Calculated properties

* zincblende BN: DFT (PBEsol) lattice parameter along the a axis 3.607 angstrom, mass density 3.512 g/cm3, nearest-neighbor distance averaged over all atoms 1.562 angstrom, shortest interatomic distance 1.562 angstrom [lab value: a = 3.616 Å (c-BN, 298 K, X-ray structural analysis), density 3.48 g/cm³ (cubic, zincblende, theoretical density)]
* trigonal GaScYN$_3$ (P3m1), Ge incorporated on the Ga sublattice (site 1 of 2), 16.7% Ge doping: DFT (PBEsol) lattice parameter along the a axis 3.217 angstrom, length of lattice vector c 15.43 angstrom, avg. dopant–NN distance (6 neighbors) 2.131 angstrom, change in cell volume per atom -0.433 %
* δ′-NbN, C incorporated on the N sublattice, on 1 of 18 sublattice sites: DFT (PBEsol) lattice parameter along the a axis 2.964 angstrom, length of lattice vector c 5.494 angstrom, avg. dopant–NN distance (6 neighbors) 2.186 angstrom, change in cell volume per atom 0.216 %
* monoclinic In$_6$PAs$_5$ (Pm), Sb incorporated on the As sublattice (site 4 of 5), on 1 of 10 sublattice sites: r2SCAN meta-GGA lattice parameter along the a axis 7.489 angstrom, b lattice parameter 4.323 angstrom, length of lattice vector c 10.58 angstrom, avg. dopant–NN distance (4 neighbors) 2.768 angstrom, change in cell volume per atom 1.865 %
* hexagonal MoWS$_3$Te (P$\bar{6}$m2), Br incorporated on the S sublattice (site 1 of 3), on 1 of 18 sublattice sites: PBE+D3(BJ) lattice parameter along the a axis 3.236 angstrom, length of lattice vector c 25.15 angstrom, avg. dopant–NN distance (3 neighbors) 2.643 angstrom, change in cell volume per atom 0.867 %
* cubic Ti$_2$C (Fd$\bar{3}$m), B incorporated on the C sublattice, 12.5% B doping: r2SCAN meta-GGA lattice parameter along the a axis 8.658 angstrom, avg. dopant–NN distance (6 neighbors) 2.160 angstrom, change in cell volume per atom 1.044 %
* monoclinic PbSnGe$_2$Se$_4$ (Pm): rVV10 lattice parameter along the a axis 4.530 angstrom, b lattice parameter 4.125 angstrom, length of lattice vector c 11.64 angstrom
* tsumoite (BiTe): PBE+D3(BJ) lattice parameter along the a axis 4.421 angstrom, length of lattice vector c 23.74 angstrom [lab value: a = 6.47 Å (298 K)]
* rhombohedral SiC (R3m), Ga incorporated on the Si sublattice, -1% biaxial strain in the (111) plane, 1/16 doping: DFT (PBE) lattice parameter along the a axis 3.065 angstrom, length of lattice vector c 7.647 angstrom, avg. dopant–NN distance (4 neighbors) 1.996 angstrom, change in cell volume per atom 0.604 %
* Ca2SnO4 (Pbam): DFT (PBEsol) lattice parameter along the a axis 5.739 angstrom, b lattice parameter 9.678 angstrom, length of lattice vector c 3.270 angstrom, mass density 4.807 g/cm3, nearest-neighbor distance averaged over all atoms 2.158 angstrom, shortest interatomic distance 2.038 angstrom [lab value: a = 5.754, b = 9.702, c = 3.266 Å (diffraction, on the paper's own axes)]
* LuSc3N4 (R-3m), Zr substituting for Sc (site 1 of 2), 1 in 12: DFT (PBEsol) lattice parameter along the a axis 3.205 angstrom, length of lattice vector c 31.42 angstrom, avg. dopant–NN distance (6 neighbors) 2.238 angstrom, change in cell volume per atom 0.175 %
* 1T-TiS$_2$, Sc incorporated on the Ti sublattice, 16.7% Sc-doped, under +3% (0001) epitaxial strain: PBE+D3(BJ) lattice parameter along the a axis 3.458 angstrom, length of lattice vector c 5.420 angstrom, avg. dopant–NN distance (6 neighbors) 2.525 angstrom, change in cell volume per atom -0.516 %